According to PBE+D3, the β-Sn3N4(0001) surface (6.9 Å thick layer) has a valence band maximum below the vacuum level of 5.80 eV. Experiment gives Sn3N4 (Fd-3m) an ionisation energy of 5.9 eV (film).

According to WC, ordered CdSe0.5S0.25Te0.25 [Pmm2] has an electron band mass of 0.06 m_0.

At the GGA-PBE level, the (010) surface of Nb2AsP [Pc] (14.3 Å film) (remark: doubtful: it includes the strain energy of another functional's geometry) shows an E_surf of 1.86 J/m2.

At the GGA-PBE level, P substituting for Sb in AlSb [F-43m] (1 in 16) (remark: doubtful: it includes the strain energy of another functional's geometry) shows a substitutional energy of -0.56 eV.

At the GGA-PBEsol level, the (010) surface of Mn2Fe3 [Fmmm] (5.9 Å film) (remark: doubtful) shows an E_surf of 3.08 J/m2.

According to PET-OMat-S (machine-learned potential), the tantalum tungsten molybdenum phosphide TaWMoP3 [P3m1] (remark: without LO-TO splitting) has a highest phonon wavenumber at q = 0 (without LO–TO splitting) of 430 cm⁻¹.

According to WC, the (11-20) surface of wurtzite InSb [P63mc] (6.9 Å film) (remark: doubtful: it includes the strain energy of another functional's geometry) has an E_surf of 0.43 J/m2.

According to r2SCAN+rVV10, an ultrathin sheet of 1T-PtSe2 [P-3m1] (1-layer) has a calculated smallest direct gap of 1.775 eV.

At the PBE+D3(BJ) level, the cubic BAs(110) surface (10.1 Å thick layer) shows a valence band maximum below the vacuum level of 5.14 eV.

At the GGA-PBE level, a neutral O vacancy (site 2 of 7) in TaNbO5 [Pmm2] (28-atom cell) (remark: doubtful) shows a total magnetization of the cell of 0.217 μB and a largest local magnetic moment (spin contribution) of 0.029 μB.

At the PBE+D3(BJ) level, the point defect P_{Se} (site 3 of 3) in NbWSe3Te [P3m1] (substitution level 1/12) shows an a of 3.391 Å, a length of lattice vector c of 12.80 Å, a mean dopant–neighbour distance over the 3 closest atoms of 2.435 Å and a per-atom volume change ΔV/V0 of -1.474 %.

According to PET-OMAD-S (machine-learned potential), the point defect v_{Ge}× (site 6 of 6) in Ge3C [P3m1] (C-rich limit, 32-atom supercell) has an energy of formation of 0.74 eV.

At the r²SCAN level, a neutral Hf-on-Nb antisite in HfNbAlC [P-3m1] (32-atom cell) shows a D(E) averaged from about 0.4 eV below to about 0.4 eV above EF of 0.326 states/eV per atom.

At the vdW-DF-C09 level, the lanthanum yttrium oxide LaYO3 [P2_1/m] shows an E_f of -3.75 eV atom⁻¹.

According to GGA-PBEsol, a (001) slab of Mg2Ag intermetallic (thickness ~10 Å, Zn replacing the outermost Mg atoms) (remark: doubtful) has a D(E) averaged from about 0.2 eV below to about 0.2 eV above EF of 0.299 states/eV per atom.

According to MS2, an ultrathin sheet of MoSSe [P-3m1] (1-layer) (remark: doubtful) has a valence band maximum below the vacuum level of 6.13 eV.

According to HSE06@PBE, the wurtzite GaP(11-20) surface (7.8 Å thick layer) has a conduction band minimum below the vacuum level of 3.54 eV. When GaP (zincblende, F-43m) is measured, the electron affinity is 3.65 eV (300 K).

At the GGA-PBEsol level, the AuCu3-type ScIn3(111) surface (7.7 Å thick layer) shows an E_surf of 0.79 J/m2.

At the GGA-PBE level, a neutral Mo vacancy in TaMoN2 [Pmm2] (32-atom cell) shows a D(E) averaged from about 0.4 eV below to about 0.4 eV above EF of 0.270 states/eV per atom.

According to LDA, an ultrathin sheet of iron sulfide FeS [P4/nmm] (3-layer slab) (remark: doubtful) has a calculated band gap Eg of 0.00 eV. Experiment gives FeS (P-62c) a band gap of 0.1 eV (p-type).

At the GGA-PBE level, the point defect v_{Ag}× in lanthanum silver hafnium oxide LaAgHf2O6 [Pmn2_1] (40-atom host supercell) shows a total magnetization of the cell of 1 μB and a largest local magnetic moment (spin contribution) of 0.138 μB.

At the GGA-PBEsol level, the LaSi2NbO8(100) surface [I-4m2] (3.4 Å thick layer) shows a conduction band minimum below the vacuum level of 5.36 eV.

According to RPBE, Li2MgBi intermetallic [P4/mmm] (remark: doubtful: the cell and its end members may not have kept one structure) has a formation energy referenced to the P4/mmm phases of LiBi and LiMg of -116.1 meV atom⁻¹.

At the HSE level, an ultrathin sheet of PbSb2Te4 shows a valence band maximum below the vacuum level of 5.45 eV.